Calculated properties

Task: estimate the optB86b-vdW result for NiSn (P6<sub>3</sub>/mmc, #194).
Answer: mean atomic volume 17.2 A^3/atom
As measured, NiSn (P63/mmc) has a volume of 18.18 Å³/atom (diffraction).

Task: estimate the PBEsol result for I<sub>3</sub>Li<sub>7</sub>O<sub>2</sub> (I4/mmm, #139).
Answer: VRH shear modulus G 19.92 GPa, Young's modulus E in the Hill approximation 47.86 GPa, C<sub>11</sub> 64.75 GPa, C<sub>12</sub> 22.70 GPa and C<sub>13</sub> 16.30 GPa

Task: estimate the r²SCAN result for Cr<sub>2</sub>FeS<sub>4</sub> (C2/m, #12) (3 GPa) (remark: without LO-TO splitting).
Answer: ω<sub>max</sub>(Γ) 455 cm⁻¹
In the lab, Cr2FeS4 (cubic spinel, Fd-3m) at ambient pressure shows a highest zone-centre phonon of 380 cm⁻¹ (single crystal, FIR reflectivity).

Task: estimate the MS-B86bl result for L12 MgPt<sub>3</sub>.
Answer: mean atomic volume 14.9 A^3/atom
In the lab, MgPt3 (P4/mmm) shows a volume of 14.00 Å³/atom (diffraction).